| Compound | Symmetry | Case | Functional | Remark | Result | measured |
|---|---|---|---|---|---|---|
| Sn2Cd3Hg3Se2Te6 | P1 | - | r2SCAN | - | mean electron mass 0.24 electron masses | - |
| RhCu2Al4 | Cmmm | +1% biaxial strain in the (001) plane | PBEsol | doubtful | energy relative to the unstrained cell 2.253 meV/atom | - |
| MnZn3Te2Se2 | Cmm2 | - | PBEsol+SOC | not the ground state | computed band gap 0.63 eV | - |
| SnGe3STeSe2 | Aem2 | - | mBEEF | doubtful: it includes the strain energy of another functional's geometry | energy of formation -0.10 eV per atom | - |
| manganese chromium telluride MnCr3Te4 | P-42m | - | LDA | - | lowest optical phonon at the zone centre (negative if imaginary) 12.39 cm⁻¹ | - |
| chalcopyrite AgGaS2 | I-42d | -1.6% biaxial strain in the (100) plane | PBEsol | - | mean electron mass 0.14 electron masses | - |
| chromium antimonide CrSb2 | Pnn2 | - | PBEsol | - | volume 21.9 Å³ per atom | CrSb2 (Pnnm): volume = 22.59 Å³/atom (diffraction) |
| La-Ce-Cu-Sn compound LaCeCu2Sn2 | P-6m2 | - | HSE06 | - | density of states within about 0.4 eV of the Fermi level 0.247 states/eV per atom; spin polarisation near the Fermi level 13.41 %; largest spin moment on one atom 1.017 μB | - |